- SrZnSnSe$_4$ [Ama2]: QSGW with the vertex QP energy gap at the vertex-corrected QSGW level 3.29 eV, minimum direct band gap from QSGW with vertex corrections 3.30 eV [measured: SrZnSnSe4 (orthorhombic): band gap 2.14 eV]
- ZrSnTe$_4$ [Cmc2$_1$]: QSGW with the vertex QP energy gap at the vertex-corrected QSGW level 0.44 eV, minimum direct band gap from QSGW with vertex corrections 0.47 eV
- SnO [Pmn21]: QSGW with the vertex QP energy gap at the vertex-corrected QSGW level 2.82 eV, minimum direct band gap from QSGW with vertex corrections 3.43 eV [measured: SnO (P4/nmm): band gap 0.7 eV, smallest direct gap 2.27 eV]
- InSnTe [R-3m]: QSGW with the vertex QP energy gap at the vertex-corrected QSGW level 0.26 eV, minimum direct band gap from QSGW with vertex corrections 0.26 eV